DFT results

cadmium(II) chloride (CdCl2) (space group #166), 2D sheet, 2 layers
functional: DFT-PBEsol
calculated smallest direct gap: 3.659 eV
experiment: bulk CdCl2 (R-3m): band gap = 6.4 eV (single crystal, near-normal-incidence reflectance)

elemental iron (Fe) (space group #229)
functional: DFT (LDA)
net magnetic moment: 1.96 μB per atom
experiment: saturation moment per atom = 2.2 μB (bcc)

4H-carborundum
functional: DFT-PBE
calculated widest gap near the Fermi level: 2.231 eV
calculated gap between filled and empty levels: 2.231 eV
experiment: band gap = 3.26 eV (4H, 300 K)

Cd2SSe (space group #156), (11-20)-oriented surface, 4.2 Å film
functional: DFT-PBEsol
mean distance to the nearest neighbour: 2.474 Å
distance between the film's outermost nuclei: 2.710 Å
shortest distance between two atoms: 2.441 Å

zirconium titanate (ZrTiO4) (space group #12)
functional: DFT-PBEsol
calculated band gap: 3.14 eV
experiment: ZrTiO4 (alloy, Pbcn): band gap = 3.65 eV (diffuse reflectance at room temperature)

NiCo2Si6 (space group #139)
functional: PW91
density of states at the Fermi level: 0.234 states/eV per atom

NiMgO2 (space group #12), H_i^0, 24-atom cell, from the pure elements
functional: vdW-DF2
remark: doubtful: it includes the strain energy of another functional's geometry
formation energy: 2.09 eV

InGaAsSb (space group #156), In_Sb^0 (next to 3 Ga and 1 In), 36-atom cell
functional: DFT-PBE
calculated gap between filled and empty levels: 0.000 eV